Calculated properties

compound  space group  system  functional  volume [A^3/atom]  measured
Ba2CuCoN2  P2_1/c  -  r2SCAN meta-GGA  21  -
SnSe7  C2  -  r²SCAN+rVV10  31  -
BaSnRuO5  Pbam  -  r2SCAN meta-GGA  14  -
InSnSiN3  Pna21  -  r²SCAN+rVV10  15  -
ordered Sn0.75Ge0.25Te  I4/mmm  -  r²SCAN+rVV10  29  -
ordered Mg0.5Zn0.5GeAs2  I-4  -  r²SCAN+rVV10  23  -
CaRuSiSe5  Pca2_1  -  r2SCAN meta-GGA  24  -
CaCr2O4  Pmma  -  r2SCAN meta-GGA  12  CaCr2O4 (Pmmn): volume 11.79 Å³/atom (diffraction)
rutile-type ZrO2  P4_2/mnm  -  r²SCAN+U  13  ZrO2 (P21/c): volume 11.88 Å³/atom (diffraction)
Ga2Ti5N3  R-3m  -  r2SCAN meta-GGA  12  -
Ga3MoO6  P2_1/m  -  r²SCAN+U  11  -
CsFeO2  P6322  -  r²SCAN+U  19  -
Al(NO3)2F  C2/c  -  r²SCAN+rVV10  12  -
VCrZn  P4/nmm  -  r2SCAN meta-GGA  14  -
Hf2Ti2Pd  I4/mmm  without spin polarization  r2SCAN meta-GGA  18  -
GaTiN  Cmce  -  r2SCAN meta-GGA  13  -